Computed values

1. KPo in P63/mmc: PBE volume 46.6 Å³ per atom
2. ordered Hf0.5Ti0.5Os in P4/mmm: r²SCAN volume 15.9 Å³ per atom
3. AgScSe2 in P-3m1: r2SCAN+rVV10 (remark: without LO-TO splitting) highest zone-center phonon frequency 270 cm⁻¹
4. KNaTiO3 in Cmcm: r2SCAN+rVV10 net magnetic moment 0.00 μB per atom
5. InAlO3 in P63/mmc: HSE06 computed least direct gap 4.44 eV
6. tetragonal BiOI: HSE06+D3 volume 23.2 Å³ per atom [experiment: volume 24.16 Å³/atom (diffraction)]
7. 2H beta-GaSe: r2SCAN+rVV10 mean electron effective mass 0.33 electron masses [experiment: electron mass 0.5 m_e (hexagonal, in the basal plane)]
8. Li2GeN2 in P-3m1: r²SCAN density 4.40 g/cm³